Simulation summary

formula & symmetry & case & experiment & functional & remark & result \\
\hline
monoclinic HgZn7Te8 & Pm & - & - & Stillinger-Weber (force field) & - & volume 29.0 Å³/atom \\
InAl3O6 & Cm & - & - & PET-OMat-S (machine-learned potential) & - & volume 10.9 Å³/atom \\
rock-salt CsF & Fm-3m & at 3 GPa & CsF (Fm-3m) at ambient pressure: volume 27.11 Å³/atom (diffraction) & PBEsol & - & volume 24.2 Å³/atom \\
hexagonal Co6ZrSiGe5 & P-6m2 & - & - & PBEsol & - & density of states within about 0.4 eV of the Fermi level 0.714 states/eV per atom \\
CdZnS2 & R3m & - & - & PBEsol & - & volume 21.8 Å³/atom \\
Cd2VO4 & P4322 & - & - & r2SCAN & - & magnetic moment 0.14 μB/atom \\
trigonal GaAlN2 & P3m1 & - & - & PBE & - & static dielectric constant 9.8 \\
hexagonal ZrSiC2 & P63mc & - & - & PBE+SOC & - & calculated band gap 0.68 eV \\
TiRuIrAl & P4mm & at 6 GPa & - & PET-OMat-S+D3(BJ) (machine-learned potential) & - & volume 13.4 Å³/atom \\
B2 FeRh & - & - & Young's modulus 170 GPa (measured Young's modulus) & MACE-MPA-0 (machine-learned potential) & - & shear modulus (Hill average) 59.65 GPa; Young's modulus (Hill average) 162.6 GPa; elastic constant C11 229.5 GPa; elastic constant C12 182.4 GPa; elastic constant C44 109.1 GPa \\
orthorhombic HfSn2SiO8 & Cmmm & ε_biax = +1.5% in the (001) plane & - & HSE06@PBE & - & calculated band gap 3.88 eV \\
GaAlNP & P3m1 & -0.8% biaxial strain in the (0001) plane & - & r2SCAN & - & energy relative to the unstrained cell 1.548 meV/atom; mean in-plane stress, positive in tension -2.070 GPa \\
rhombohedral GeSi5C5Sn & R3 & ε_biax = +2% in the (0001) plane & - & PBEsol & doubtful & hole mass (harmonic mean over directions) 2.298 m_e \\
orthorhombic HfGeO4 & Cmmm & shear strain of +1.8% between the [001] and [100] directions & - & BLYP & - & energy relative to the unstrained cell 1.790 meV/atom; shear stress 2.739 GPa \\
tetragonal RbCuMgF4 & P4/mmm & - & - & LDA & doubtful: it includes the strain energy of another functional's geometry & formation energy -2.50 eV/atom \\
Sc11VAs4P4 & P4/m & - & - & PBE & - & lattice constant a 10.11 Å; lattice constant c 3.812 Å \\
B1 VC & - & - & band gap 0 eV (NaCl type, a metal, no gap) & LDA & - & calculated band gap 0.00 eV \\
monoclinic In3Au5O4 & C2/m & - & - & PBE & - & density 9.621 g/cm³; mean distance to the nearest neighbour 2.142 Å; lattice constant b 6.380 Å; lattice constant c 6.257 Å; β of the conventional cell 112.9 °; mean distance from the Au site to its 2 nearest neighbours 2.052 Å \\
AlB3N4 & Pm & -2% uniaxial strain along [100] & - & GFN1-xTB (tight binding) & - & calculated smallest direct gap 0.741 eV \\
cubic ZnMn2Se4 & Fd-3m & - & - & PBEsol & - & magnetic moment 1.12 μB/atom \\
monoclinic Sn3Ge3N8 & Pm & - & - & PET-OMAD-S (machine-learned potential) & - & formation energy 0.04 eV/atom \\
Bi2FeAlO6 & R3 & -1.5% uniaxial strain along [0001] & - & PBEsol & not the ground state & largest spin moment on one atom 3.949 μB; energy relative to the unstrained cell 1.402 meV/atom; uniaxial stress, positive in tension -2.394 GPa \\
orthorhombic TiNbO4 & Pmma & uniaxial strain ∥ [010]: -0.75% & - & r2SCAN & - & lattice constant a 3.889 Å; lattice constant b 6.102 Å; lattice constant c 9.168 Å; density 3.126 g/cm³; mean distance to the nearest neighbour 1.893 Å; shortest distance from Nb to its first shell of neighbours 1.846 Å \\
cubic CoSb2 & Pa-3 & - & - & r2SCAN & doubtful: it includes the strain energy of another functional's geometry & energy relative to the Pnnm structure 173.5 meV/atom \\